Computed values

Q: What does SG4 give for orthorhombic Ag₃InAl₂Se₆ (I2₁2₁2₁, #24) (remark: doubtful: it includes the strain energy of another functional's geometry)?
A: The relative energy vs. I-4 ordering is 0.688 meV atom⁻¹.

Q: What does DFT-r2SCAN give for rhombohedral Ca₂ReRh₃ (R-3m, #166) (remark: doubtful: it includes the strain energy of another functional's geometry)?
A: The formation energy per atom is -0.32 eV atom⁻¹.

Q: What does DFT-r2SCAN give for monoclinic KAuCdS₂ (P2/c, #13) (with the lattice vectors of KAuCdSe₂)?
A: The G_Hill is 6.88 GPa, the E_Hill is 17.68 GPa, the Poisson's ratio (Hill) is 0.285, the polycrystalline longitudinal sound velocity is 2.197 km/s and the transverse elastic wave velocity in the polycrystal is 1.204 km/s.

Task: estimate the HSE06+D3 result for Zr2Pt3SSe9 (Cm).
Answer: calculated energy gap 1.00 eV

Q: What does HSE06+D3 give for triclinic C₉H₉NO₂ (P-1, #2) (under biaxial strain of -2.4% in the (001) plane)?
A: The longest N bond length in the first coordination shell is 1.024 Å and the strain perpendicular to the (001) plane is 2.596 %.

Task: estimate the DFT-r2SCAN result for orthorhombic CoIn₂ (Fddd, #70) (uniaxial strain ε = -1.5% along [001]).
Answer: lattice parameter a 5.185 Å, b 9.508 Å, lattice constant c 17.42 Å, crystal density 8.926 g cm⁻³, average nearest-neighbour interatomic distance 2.647 Å and minimum distance from Co to its nearest neighbors 2.633 Å
When CoIn2 (Fddd) is measured, a = 5.282, b = 9.402, c = 17.846 Å (diffraction, on the paper's own axes). When unstrained CoIn2 (CuMg2 type, Fddd) is measured, the density is 8.68 g/cm³.

Task: estimate the HLE16 result for monoclinic InAl₂As₃ (Cm, #8) (Imm2 configuration).
Answer: energy at which optical absorption first reaches 10 per micrometre 2.503 eV, reflectance (589 nm) 29.62 %, RI at 589 nm 3.372, optical extinction coefficient at a wavelength of 589 nm 0.229, RI at 193 nm 1.376 and optical extinction coefficient at a wavelength of 193 nm 2.563

Task: estimate the rev-vdW-DF2 result for HfV2N3 (P21/m) (on the lattice of HfTi2N3).
Answer: electronic density of states near the Fermi level (within about 0.4 eV) 0.569 states/eV per atom

Task: estimate the DFT-r2SCAN result for orthorhombic Ca₂Ga₂O₅ (Ima2, #46) (uniaxial strain ε = -1.2% along [010]).
Answer: longest Ga bond length in the first coordination shell 2.115 Å and mean transverse strain ε_trans 0.402 %

Task: estimate the DFT-PBEsol result for orthorhombic TiPtGe₂ (Pmc2₁, #26) (uniaxial strain ε = -1.5% along [010]).
Answer: electronic density of states near the Fermi level (within about 0.2 eV) 0.563 states/eV per atom, total energy per atom referenced to zero strain 1.357 meV atom⁻¹ and uniaxial stress σ (positive in tension) -1.736 GPa

Task: estimate the HSE06+D3 result for monoclinic C₁₀H₅F₅Fe (P2₁/m, #11) (pressure: 2 GPa).
Answer: calculated energy gap 4.86 eV

Task: estimate the mBEEF result for trigonal Sr₃Ta₂TiO₉ (P-3m1, #164) (uniaxial strain ε = -0.8% along [11-20]).
Answer: cell volume per atom 12.8 Å³/atom

Q: What does DFT-HSE06 give for tetragonal Sc₂Pd₂Pb (P4/mbm, #127) (under biaxial strain of +3% in the (110) plane)?
A: The cell volume per atom is 20.1 Å³/atom.

Q: What does DFT-PBEsol give for PtAgF6 (R-3) (+3% uniaxial strain along [1-100], other dimensions held)?
A: The electronic density of states near the Fermi level (within about 0.2 eV) is 0.996 states/eV per atom, the total energy per atom referenced to zero strain is 0.529 meV atom⁻¹ and the uniaxial stress σ (positive in tension) is 0.955 GPa.

Q: What does DFT-r2SCAN give for rhombohedral B₂Al₅As₄P₃ (R3m, #160)?
A: The electron effective mass m* is 0.19 m_0.

Task: estimate the TM result for tetragonal Pt₂NiAl₃ (P-4m2, #115).
Answer: electronic density of states near the Fermi level (within about 0.4 eV) 0.514 states/eV per atom